Computed values

PBEsol predicts that SiO$_2$ in Ima2 has a mean atomic volume of 18.2 Å^3/atom. In experiments on SiO2 (P3221), the volume is 12.56 Å³/atom (298 K, diffraction).